DFT results

YSc2AlN4 in P2/m / PBE / lattice constant a 5.561 Å / lattice constant b 3.208 Å / lattice constant c 5.601 Å / density 4.632 g/cm³ / mean distance to the nearest neighbour 2.229 Å / β of the conventional cell 110.0 °
CdTiO3 in R3c / MACE-MPA-0 (machine-learned potential) / volume 12 Å³ per atom; vs measured: CdTiO3 (Pna21): volume 11.03 Å³/atom (diffraction)
ZrOS in P3m1, sheet, 2 layers / rev-vdW-DF2 (remark: doubtful) / ionization energy 3.4 eV
trigonal ordered Na$_{0.5}$Li$_{0.5}$Se$_{0.25}$S$_{0.75}$ in P3m1, No. 156 / PBE+D3 / hole mass (harmonic mean over directions) 1.177 m_e
hexagonal MoTaTe$_4$ in P-6m2, No. 187 / PBEsol / density of states within about 0.4 eV of the Fermi level 0.438 states/eV per atom
monoclinic NbSb$_2$(0 1 0) surface in C2/m, No. 12, 3.6 Å thick / r2SCAN / work function 4.6 eV
tetragonal PrYH$_6$ in P4/mmm, No. 123 / PBE (remark: doubtful) / density of states within about 0.4 eV of the Fermi level 0.523 states/eV per atom / spin polarisation near the Fermi level 95.54 %
monoclinic ZnSnO$_3$ in C2/m, No. 12 / MACE-MPA-0 (machine-learned potential) / volume 13 Å³ per atom
monoclinic AuAl(0 1 0) surface in P2$_1$/m, No. 11, 3.5 Å thick / PBE / surface energy 0.9 J/m²
trigonal Pr$_2$O$_2$Se in P-3m1, No. 164 / PBEsol / magnetic moment 0.8 μB per atom
w-BN in P63mc / HSE06@PBE / calculated band gap 6.6 eV; vs measured: BN (hexagonal, P63/mmc): band gap 6.4 eV (approximate)
monoclinic LuVS$_6$ in Pm, No. 6 / vdW-DF-C09 / volume 19 Å³ per atom
orthorhombic LaAu in Cmcm, No. 63, yttrium substitutional on lanthanum, biaxial ε$_∥$ = -0.5% on (001), 8.33% Y / PBEsol / density of states within about 0.4 eV of the Fermi level 0.821 states/eV per atom
cubic RbNaTe in F-43m, No. 216 / PBE+D3 / calculated band gap 1.8 eV
hcp Cu(10-11) surface, 3.9 Å thick / PBE / density of states within about 0.2 eV of the Fermi level 0.354 states/eV per atom
orthorhombic CuSn$_4$(1 1 0) surface in Ccce, No. 68, 5.7 Å thick / PBEsol / density of states within about 0.2 eV of the Fermi level 0.406 states/eV per atom